At the band alignment in G0W0 (on r²SCAN's bands) level, the (110) surface of zinc-blende GaP (F-43m) shows an IP (G0W0) of 6.16 eV and an E_vac − E_CBM (G0W0, most stable face) of 3.75 eV. Measurements on it find an ionisation energy of 5.95 eV ((110) face) and an electron affinity of 3.74 eV ((110) face, photoemission ionisation energy less the band gap).